First-principles data

When zirconium boride (Zr2B3) (#63) (+2% uniaxial deformation along [001]) is calculated with DFT-HSE06, the volume is 12 Å³/atom.

When C11H24Cl6Ga2Te2 (#2) is calculated with rev-vdW-DF2, the electron band mass is 2.18 mₑ.

When ordered Sn1.5GeSi0.5N4 (#160) is calculated with GLLB-SC, the electron band mass is 0.21 mₑ.

When In2AsPS6 (#59) is calculated with optPBE-vdW, the electron band mass is 1.13 mₑ.

When NaO2Cl (#15) is calculated with AM05, the hole effective mass (harmonic mean over directions) is 4.139 mₑ.

We ran LAK on intermetallic Sc3RuIr2Al3 (#189) (remark: doubtful) and found that its near-Fermi-level density of states (DOS, window half-width ≈ 0.2 eV) is 0.720 states/eV per atom.

When C3I3N3 (R-3c) (at 1.5 GPa) is calculated with DFT (LDA) (remark: doubtful), the hole effective mass (harmonic mean over directions) is 1.069 mₑ.

When manganese gold nitride (Mn3AuN) (#115) is calculated with DFT-r2SCAN (remark: doubtful: two programs disagree under PBEsol), the k at 589 nm is 2.549.

When KCN5O2 (#9) (biaxial ε∥ = -1%, (001) plane) is calculated with DFT-HSE06 (remark: doubtful), the hole effective mass (harmonic mean over directions) is 2.941 mₑ.

We ran r²SCAN+D3(BJ) on AsGaSe2Te (#160) (at 8 GPa) and found that its volume is 21 Å³/atom.

We ran DFT-HSE06 on moganite (silica) (#15) (shear strain of +4.5% between the [010] and [001] directions) and found that its calculated Eg^dir is 7.968 eV. When unstrained SiO2 (P42/mnm) is measured, the optical gap is 8.75 eV (single crystal, 290 K, optical absorption threshold).

We ran DFT (LDA) on gadolinium nickel oxide (GdNiO2) (#123) (at 12 GPa) and found that its magnetic moment is 1.7 μB per atom.

When intermetallic MgHfZnCd (#8) is calculated with SG4, the near-Fermi-level density of states (DOS, window half-width ≈ 0.4 eV) is 0.412 states/eV per atom.

We ran DFT-PBEsol on Al4SiO8 (#12) (biaxial ε∥ = -3.6%, (001) plane) and found that its electron band mass is 0.42 mₑ.

When Ba2IrCuO6 (I4/m) (+2% biaxial strain in the (100) plane) is calculated with DFT-PBEsol, the cell length c is 8.854 Å, the D_calc is 7.758 g cm⁻³, the average nearest-neighbor distance is 2.105 Å, the shortest Ba–neighbor distance in the first coordination shell is 2.719 Å, the largest Ba–ligand distance in the first coordination shell is 3.140 Å and the (100) out-of-plane strain is -1.500 %.

We ran r²SCAN+SOC on ScAsTe (P4/nmm) and found that its near-Fermi-level density of states (DOS, window half-width ≈ 0.2 eV) is 0.364 states/eV per atom.

We ran SevenNet-l3i5 (machine-learned potential) on calcium yttrium selenide (CaYSe2) (#194) and found that its lowest zone-center optical phonon frequency (negative if imaginary) is 46.12 cm⁻¹.

We ran r²SCAN+D3(BJ)-ATM on C12H12N2Te2 (#2) (at 1.5 GPa) and found that its hole effective mass (harmonic mean over directions) is 1.032 mₑ.

We ran DFT-PBEsol on intermetallic Cu8Ga (#139) and found that its near-Fermi-level density of states (DOS, window half-width ≈ 0.2 eV) is 0.305 states/eV per atom.

We ran SevenNet-0 (machine-learned potential) on Zr2InN (P63/mmc) (-0.8% biaxial strain in the (0001) plane) and found that its E(ε) − E(0) is 0.730 meV/atom and its average in-plane normal stress (+ tensile, − compressive) is -0.829 GPa.

We ran N12 on intermetallic TaMo3Ru10Co2 (#139) (at 10 GPa) and found that its near-Fermi-level density of states (DOS, window half-width ≈ 0.4 eV) is 0.978 states/eV per atom.

We ran DFT-PBEsol on zirconium tantalum vanadium oxide (ZrTaV2O6) (#146) and found that its DOS spin polarization near EF is 50.82 % and its largest local magnetic moment (spin contribution) is 1.742 Bohr magnetons.

When KV2S2O (#123) is calculated with DFT-PBEsol, the magnetic moment is 0.0 μB per atom.

When V3Al2C2N3 (#160) (biaxial ε∥ = -1%, (10-10) plane) is calculated with DFT-r2SCAN, the near-Fermi-level density of states (DOS, window half-width ≈ 0.2 eV) is 0.369 states/eV per atom, the E(ε) − E(0) is 3.721 meV/atom and the average in-plane normal stress (+ tensile, − compressive) is -6.781 GPa.